Calculated properties

At the PBE+SOC level, Ga3SbAs2 (P3m1) shows a calculated VBM–CBM gap of 0.00 eV.
According to r2SCAN, GeSi5N8 (I-4) (uniaxial strain ε = -3% along [110]) has a calculated VBM–CBM gap of 4.23 eV.
At the PBEsol level, MgSO4 (Cmcm) (-1.5% uniaxial strain along [010]) shows a calculated VBM–CBM gap of 5.67 eV.
At the HSE06@PBE level, Sn2S3Se (Ima2) shows a calculated VBM–CBM gap of 1.44 eV.
According to PBE, ZrSn2GeSi2N8 (Pm) (-1.5% uniaxial strain along [001]) has a calculated VBM–CBM gap of 1.38 eV.
At the rev-vdW-DF2 level, a nanosheet of SnHgSeTe shows a calculated VBM–CBM gap of 0.00 eV.
At the WC level, NiCuAl2 (Cm) shows a calculated VBM–CBM gap of 0.00 eV.
At the PBE0@PBE level, Mg2CdZnO4 (P3m1) (under +4.5% shear between [1-100] and [0001]) shows a calculated VBM–CBM gap of 3.13 eV.
At the PBE level, zinc-blende GaP shows a calculated VBM–CBM gap of 1.59 eV. Experiment gives it a band gap of 2.26 eV (300 K).
At the r2SCAN level, Si2CGe (P-6m2) (external pressure of 3 GPa) shows a calculated VBM–CBM gap of 0.00 eV.
At the rSCAN level, ScAlTa2O8 (P2) shows a calculated VBM–CBM gap of 4.04 eV.
According to PBEsol, HfZrSi2O8 (I-4m2) (uniaxial strain ε = -0.8% along [100]) has a calculated VBM–CBM gap of 4.81 eV.
According to PW91, TaVH (Cm) has a calculated VBM–CBM gap of 0.00 eV.
At the HSE06 level, Zr2I3Br3 (Pm) shows a calculated VBM–CBM gap of 0.38 eV.
At the PBE level, a nanosheet of NbPtS4 shows a calculated VBM–CBM gap of 0.00 eV.
At the rev-vdW-DF2 level, W2Mo2SeTe7 (P3m1) shows a calculated VBM–CBM gap of 0.57 eV.